First-principles data

ScY3O6 (R3) by SevenNet-l3i5+D3(BJ) (machine-learned potential) → volume 13.8 Å³ per atom
GaFe3N (Pm-3m) by PET-OMat-S (machine-learned potential) → volume 10.3 Å³ per atom
beta-Ag2Te (P2_1/c) by PET-OMat-S+D3(BJ) (machine-learned potential) → volume 22.0 Å³ per atom; vs observed: volume 22.56 Å³/atom (297 K, diffraction)
SnSiS3 (R3c) by PET-OMAD-S (machine-learned potential) → volume 25.8 Å³ per atom
L12 ZrAl3 (Pm-3m) by PET-MAD-S 1.6 (machine-learned potential) → volume 17.2 Å³ per atom; vs observed: ZrAl3 (I4/mmm): volume 17.34 Å³/atom (diffraction)
Ga3AlCdMgO8 (R3m) by DFT-PBEsol → volume 10.8 Å³ per atom
A-La2O3 by MACE-MPA-0+D3(BJ) (machine-learned potential) → volume 16.1 Å³ per atom; vs observed: La2O3 (Ia-3): volume 18.62 Å³/atom (diffraction)
PtSnZr2S8 (C2/m) by PBE+D3(BJ) → volume 21.1 Å³ per atom
Mg3SeO6 (R-3) by r²SCAN+rVV10 → volume 10.1 Å³ per atom
Li2GeO3 (Cmc2_1) by rigid-ion Morse (force field) → volume 11.0 Å³ per atom; vs observed: volume 10.66 Å³/atom (diffraction)
TiWCP (R3m) by PET-OMat-S (machine-learned potential) → volume 12.9 Å³ per atom
SbSI (Pnma) by PBE+D3 → volume 30.5 Å³ per atom; vs observed: volume 29.73 Å³/atom (diffraction)
scheelite-type YVO4 (I41/a) by DFT-PBEsol → volume 11.6 Å³ per atom; vs observed: YVO4 (I41/amd): volume 13.28 Å³/atom (diffraction)
3R-WS2 (R3m) by DFT (LDA) → volume 17.1 Å³ per atom; vs observed: volume 17.74 Å³/atom (diffraction)
MoTiSi2 (Pmn2_1) by DFT-PBE → volume 14.6 Å³ per atom
BAs (P-6m2) by rev-vdW-DF2 → volume 18.2 Å³ per atom; vs observed: BAs (F-43m): volume 13.63 Å³/atom (diffraction)